Calculated properties

Q: What does r2SCAN give for α-MgSO₄ (uniaxial strain ε = -1.5% along [010])?
A: The hole mass (harmonic mean over directions) is 2.074 m_e, the energy relative to the unstrained cell is 1.232 meV/atom and the uniaxial stress, positive in tension is -1.964 GPa.

Task: estimate the MACE-MPA-0 (machine-learned potential) result for PbSn4S5 (I4/mmm) (+1% uniaxial strain along [001]).
Answer: energy relative to the unstrained cell 0.811 meV/atom and uniaxial stress, positive in tension 1.009 GPa

Q: What does PBEsol give for YbH₂ (Pnma) (uniaxial strain ε = -2% along [100]) (remark: 4f levels left out)?
A: The calculated smallest direct gap is 3.656 eV.

Q: What does LDA give for Na₃InF₆ (Fm-3m)?
A: The volume is 14 Å³/atom.

Q: What does PBEsol give for hexagonal HfRuP ((11-20) in-plane biaxial strain of -3%, no out-of-plane cell relaxation)?
A: The mean distance to the nearest neighbour is 2.453 Å, the shortest distance from Hf to its first shell of neighbours is 2.597 Å and the longest distance from Hf to its first shell of neighbours is 3.315 Å.

Task: estimate the RPBE result for Na₂Mn₂AsSb (P4mm) ((001) biaxial strain, ε = -2.25%).
Answer: calculated band gap 0.1 eV

Task: estimate the PBE+D3(BJ) result for 1T-SnSe2 (P-3m1) (at 4 GPa) (remark: doubtful: the gap is so narrow that the bands may be crossed or inverted).
Answer: calculated smallest direct gap 0.756 eV
As measured, SnSe2 (CdI2 type, P-3m1) at ambient pressure has a smallest direct gap of 1.97 eV (single crystal, 77 K, allowed direct transitions, optical absorption edge).

Q: What does EAM (force field) give for TiAgAl₂ (P4/mmm) (pressure: 3 GPa) (remark: doubtful: it relaxed to a cell whose proportions differ from the given one's by over 8%)?
A: The lowest optical phonon at the zone centre (negative if imaginary) is 128.8 cm⁻¹.

Task: estimate the PBE result for CdMnO₂ (R-3m) ((0001) biaxial strain, ε = +2.25%) (remark: not the ground state).
Answer: net magnetic moment 1.2 μB/atom

Task: estimate the r2SCAN result for a 2D sheet of TaWTe₃S.
Answer: work function 5.1 eV

Q: What does PBE give for SnP (I4mm) (-3% biaxial strain in the (001) plane, other dimensions held)?
A: The mean distance to the nearest neighbour is 2.612 Å, the shortest distance from P to its first shell of neighbours is 2.612 Å and the longest distance from P to its first shell of neighbours is 2.687 Å.

Task: estimate the PBEsol result for In₃AlAs₄ (Cm) ((001) in-plane biaxial strain of -1.5%, no out-of-plane cell relaxation).
Answer: energy relative to the unstrained cell 5.992 meV/atom and mean in-plane stress, positive in tension -2.258 GPa

Task: estimate the PBEsol result for Zn₂SeTe (P3m1) (pressure: 4 GPa).
Answer: change in volume -6.017 %

Q: What does rigid-ion Morse (force field) give for NiO (Cmcm)?
A: The volume is 9 Å³/atom.
Measurements on NiO (Fm-3m) find a volume of 9.12 Å³/atom (diffraction).

Q: What does PBE+D3 give for InGaS₂ (P-6m2)?
A: The volume is 24 Å³/atom.

Task: estimate the r²SCAN+rVV10 result for HfSSe (C2/m) (+3.6% shear deformation between [010] and [100]) (remark: without LO-TO splitting).
Answer: highest zone-center phonon frequency 315 cm-1

Q: What does SevenNet-l3i5 (machine-learned potential) give for Mn₂AlB₂ MAB phase (Cmmm)?
A: The volume is 9 Å³/atom.
Experimentally, it has a volume of 9.35 Å³/atom (diffraction).

Task: estimate the r2SCAN result for AlN (F-43m) (on the lattice of GaN).
Answer: bulk modulus 145 GPa
Measurements on unstrained AlN (P63mc) find a bulk modulus of 200 GPa (polycrystal, ultrasonic).

Task: estimate the PBEsol result for GaCrP (P-62m).
Answer: lattice constant a 6.351 Å, lattice constant c 3.289 Å, density 6.622 g/cm³, mean distance to the nearest neighbour 2.399 Å, shortest distance from Cr to its first shell of neighbours 2.350 Å and longest distance from Cr to its first shell of neighbours 2.367 Å

Task: estimate the SevenNet-0 (machine-learned potential) result for K2WCl6 (Fm-3m) (+1% biaxial strain in the (001) plane).
Answer: volume 29 Å³/atom

Q: What does PBE give for NaCuAs (P6₃/mmc)?
A: The density of states within about 0.2 eV of the Fermi level is 0.676 states/eV per atom.

Task: estimate the PET-OMat-S (machine-learned potential) result for Mo₃Si₃C₅ (Cm).
Answer: volume 10 Å³/atom

Q: What does LDA give for Sn2Te3S (R-3m)?
A: The formation energy is -0.2 eV/atom.

Q: What does PET-OMat-S (machine-learned potential) give for KNbH₃ (Pm-3m)?
A: The bulk modulus is 54 GPa.